La1 Pt1 (P6₃/mmc, hexagonal) by DFT-r2SCAN => formation energy per atom -1.2 eV atom⁻¹; vs measured: La1 Pt1 (Cmcm): formation enthalpy -199 kJ/mol (298 K, high temperature calorimetry)
K1 O5 Sc3 (P2₁/m, monoclinic), (100) surface by r2SCAN+rVV10 => ionisation energy 5.1 eV
Ir15 La16 O48 Pt1 (P1̄, triclinic) by DFT-r2SCAN => formation energy per atom -2.2 eV atom⁻¹
K1 O3 W1 (P6₃/mmc, hexagonal) by DFT-r2SCAN => K0 99 GPa
Li1 O4 Rh2 (Pmn2₁, orthorhombic), (021) surface by DFT-r2SCAN => γ_surf 1.3 J m-2
Mg9 Mn1 O10 (Cmmm, orthorhombic), (010) surface by r2SCAN+U => γ_surf 1.0 J m-2
Al8 Bi2 Ca4 Te13 (I4̄, tetragonal) by r2SCAN+rVV10 => net magnetic moment μ 0.0 μB per atom
Cu1 Ga1 S3 Se1 Sn1 (P1, triclinic) by DFT-HSE06 => net magnetic moment μ 0.0 μB per atom
Si2 V1 (Cmcm, orthorhombic) by DFT-PBEsol => shear modulus G 87 GPa, E-modulus 222 GPa; vs measured: Si2 V1 (P6222): shear modulus 142 GPa, Young's modulus 342.6 GPa (single crystal, Hill average of measured single-crystal elastic constants)
CdGa2Se4 (R3), La on Cd's site by a hydrogen-like model (on r2SCAN+rVV10's band mass) (remark: a hydrogen-like estimate) => La donor level below the conduction band minimum (HSE06) 0.03 eV, distance of the deepest charge transition level from the closer band edge, calculated with HSE06 0.03 eV
Ca3MoO6 (P21/c) by DFT-HSE06 => computed lowest direct bandgap 4.00 eV
MgMo6Cl14 (R-3) by DFT-HSE06 => computed lowest direct bandgap 4.04 eV, computed Eg^SOC 3.97 eV
B8 C8 Nd7 S2 Se1 Te2 (P1, triclinic) by r2SCAN+rVV10 => shear modulus G 75 GPa, E-modulus 185 GPa
Al1 Cu1 Te2 (P4̄2m, tetragonal) by DFT-HSE06 => computed lowest direct bandgap 0.96 eV; vs measured: Al1 Cu1 Te2 (chalcopyrite, I-42d): band gap 2.06 eV (300 K)
Cd1 In4 S4 Se4 Zn1 (P4̄, tetragonal), (110) surface by r2SCAN+rVV10 (remark: may be polar) => γ_surf 0.7 J m-2
Ni1 Pt7 (P4̄3m, cubic) by DFT-r2SCAN (remark: the magnetic order is undecided) => net magnetic moment μ 0.3 μB per atom
As5 Ga7 Se3 (P2₁3, cubic) by r2SCAN+rVV10 => average volume per atom 23 A^3/atom
Br18 Cs6 In1 Pb5 (P1̄, triclinic), (101) surface by r2SCAN+rVV10 => γ_surf 0.2 J m-2
Cu1 Ge4 Lu3 Ni1 Y3 (P2/c, monoclinic) by DFT-r2SCAN (remark: the magnetic order is undecided) => max. atomic moment 0.14 Bohr magnetons, Js 0.07 T, absolute spin polarisation at the Fermi level 17 %
Li4MgPd4Ga (Cmmm), (010) surface, sites: 2 by the study of adsorption in the RPA (on RPBE's orbitals and structures) => RPA site energy difference for adsorbed H (atop minus most favorable other site) -0.33 eV, RPA energy of atop CO relative to its most stable non-atop site 0.23 eV
Al2 Co3 Y1 (P6₂22, hexagonal) by DFT-r2SCAN => formation energy per atom -0.3 eV atom⁻¹
BaYAgTe3 (Cmcm) by r2SCAN+rVV10 => formation energy per atom -1.5 eV atom⁻¹
Au2 Se4 Sn1 Sr1 (C222₁, orthorhombic), (011) surface by DFT-r2SCAN => ionisation energy 5.8 eV
Sc6Nb3C8 (P-31m) by DFT-r2SCAN => K0 183 GPa
Fe1 Mn3 (Pmmm, orthorhombic), (011) surface by DFT-r2SCAN => γ_surf 2.2 J m-2
Ir2 Ru3 Si4 Zn1 (C2/m, monoclinic) by a learned potential, at 300 K with vibrations, on a structure that the potential relaxed and DFT didn't => vibrationally corrected equilibrium volume at room temperature (machine learning interatomic potential) 12.72 A^3/atom
In5 Li3 O9 (Cm, monoclinic) by DFT-HSE06 => computed lowest direct bandgap 3.04 eV, computed Eg^SOC 3.04 eV
Ag1 N1 Ti2 (P3̄m1, trigonal) by DFT-r2SCAN => net magnetic moment μ 0.0 μB per atom
Cs1 F2 Ga1 O1 (Pbcm, orthorhombic) by DFT-r2SCAN => average volume per atom 19 A^3/atom
α-Sn, (111) surface by DFT-r2SCAN => electron work function 4.5 eV; vs measured: Sn (β, I41/amd): work function 4.39 eV (photoelectric threshold)
Ag2 In2 S6 Si1 (Cc, monoclinic), (010) surface by r2SCAN+rVV10 => γ_surf 0.7 J m-2
B1 Ir3 Pr1 (Cm, monoclinic) by DFT-PBEsol => crystal density 15.68 g/cm^3, ΔE vs. competing phases 20 meV/atom, total density of states (TDOS) at EF 0.55 per eV per atom